Calculated properties

At the rev-vdW-DF2 level, XA-type Fe<sub>2</sub>CoSi shows a magnetization M of 1.23 μB/atom. As measured, Fe2CoSi (F-43m) has a saturation moment per atom of 1.248 μB (inverse Heusler Xa (Hg2CuTi type)). According to r²SCAN+U, 3R-copper(I) ferrite (remark: in its own antiferromagnetic order) has a magnetization M of 0.00 μB/atom. As measured, it has a saturation moment per atom of 1.25 μB (delafossite, rhombohedral, powder, in a saturating field, 8 K, pulsed-field magnetization). According to r²SCAN+D4, hexagonal Mn<sub>5</sub>Si<sub>3</sub> (#193) has a magnetization M of 1.74 μB/atom. At the r2SCAN level, h-holmium manganite (remark: 4f moments left out) shows a magnetization M of 0.27 μB/atom. According to B3LYP, BaV6O11 (P63/mmc) has a magnetization M of 0.56 μB/atom. According to RPBE, C15 Laves phase CeIr<sub>2</sub> has a magnetization M of 0.00 μB/atom. According to MS2, cubic ScNi<sub>2</sub> (#227) has a magnetization M of 0.00 μB/atom. At the RPBE level, α-lanthanum metal shows a magnetization M of 0.00 μB/atom. According to RPBE, D022 vanadium trialuminide has a magnetization M of 0.00 μB/atom. According to MS2, CaIrO3 (Cmcm) (remark: in its own antiferromagnetic order) has a magnetization M of 0.00 μB/atom. Experimentally, CaIrO3 (Cmcm) has a saturation moment per atom of 0.008 μB (polycrystal, 5 K, SQUID magnetometry). According to BEEF-vdW, Heusler Rh2MnSn (Fm-3m) (remark: in its own antiferromagnetic order) has a magnetization M of 0.00 μB/atom. Experiment gives it a saturation moment per atom of 0.775 μB (Heusler, 5 K). According to PBE+D3, CaTi2O4-type magnesium chromite (remark: in its own antiferromagnetic order) has a magnetization M of 0.00 μB/atom.